{"formula": "Ga3NP2", "sg": "I-4m2, #119", "xc": "r2SCAN", "V/N [Å³ per atom]": 17}
{"formula": "Cu2GaBTe4", "sg": "I-4", "xc": "PBEsol", "V/N [Å³ per atom]": 24}
{"formula": "MgPd2Ga", "sg": "Fm-3m, #225", "xc": "WC", "V/N [Å³ per atom]": 15}
{"formula": "GaAlAsSb", "sg": "P3m1, #156", "xc": "mBEEF", "V/N [Å³ per atom]": 26}
{"formula": "Cd2ZnO3", "sg": "Cc, #9", "case": "at 10 GPa", "xc": "PBEsol", "V/N [Å³ per atom]": 11}
{"formula": "Zr5Cd", "sg": "P4/mmm", "xc": "PBEsol", "V/N [Å³ per atom]": 22}
{"formula": "LaAs2P", "sg": "Pm, #6", "xc": "PBEsol", "V/N [Å³ per atom]": 23}
{"formula": "CsAu (cesium auride)", "sg": "Fm-3m, #225", "xc": "PBEsol", "V/N [Å³ per atom]": 45, "measured": "CsAu (Pm-3m): volume 38.71 Å³/atom (diffraction)"}
{"formula": "Y6Mg2AlIn3", "sg": "I4mm, #107", "xc": "PET-MAD-S 1.6 (machine-learned potential)", "V/N [Å³ per atom]": 26}
{"formula": "InGaAl2Sb2As2", "sg": "Cm, #8", "case": "+2.4% strain applied along the [010] axis", "xc": "PET-MAD-S 1.6 (machine-learned potential)", "V/N [Å³ per atom]": 27}
{"formula": "BaHSCl", "sg": "P63mc, #186", "xc": "r2SCAN", "V/N [Å³ per atom]": 26}
{"formula": "Ag2SnBr6", "sg": "R-3, #148", "case": "at 4 GPa", "xc": "HSE06+D3", "V/N [Å³ per atom]": 25}